## ReTi₂ in #164
rev-vdW-DF2 results
atomic volume: 15.5 A^3/atom

## ordered ScGa₀.₅Al₀.₅ in #225
GGA-PBEsol results
atomic volume: 18.4 A^3/atom

## WAl5 in R32
LDA results
atomic volume: 14.9 A^3/atom

## ZnSn₂PbSe₃S in #8
r²SCAN results
atomic volume: 28.1 A^3/atom

## Zn3Si in P63/mmc
MACE-MPA-0 (machine-learned potential) results
atomic volume: 15.5 A^3/atom

## C15 Cr₂Nb in #227, uniaxial [110] strain of -2.4%
PET-OMat-S (machine-learned potential) results
atomic volume: 13.9 A^3/atom
measured: unstrained Cr2Nb (Fd-3m): volume = 14.13 Å³/atom (diffraction)

## Ag8Al in I4/mmm, +1.5% biaxial strain in the (110) plane
SevenNet-l3i5 (machine-learned potential) results
atomic volume: 17.8 A^3/atom

## ordered Sn₀.₂Ge₀.₇Si₀.₁ in #1
GGA-PBEsol results
atomic volume: 24.6 A^3/atom

## Zr₂Ge in #140
GGA-PBEsol results
atomic volume: 19.4 A^3/atom

## Ti2NiPd5 in I4/mmm
PET-OMat-S (machine-learned potential) results
atomic volume: 14.6 A^3/atom

## K5CuO2Te in P4/mmm
PET-MAD-S 1.6 (machine-learned potential) results
atomic volume: 28.5 A^3/atom

## SnVSSe₃ in #8
HSE06+D3(BJ) results
atomic volume: 21.6 A^3/atom

## ZnAgNi₂ in #123
MACE-MPA-0 (machine-learned potential) results
remark: doubtful: it relaxed to a cell whose proportions differ from the given one's by over 8%
atomic volume: 13.2 A^3/atom

## Sn₃Ge₈Pb in #156, under biaxial strain of -2.25% in the (112̄0) plane
optPBE-vdW results
atomic volume: 27.9 A^3/atom

## Au₄PdYb in #216
GGA-PBEsol results
atomic volume: 18.6 A^3/atom

## VWN in Imma
HSE06 results
atomic volume: 11.0 A^3/atom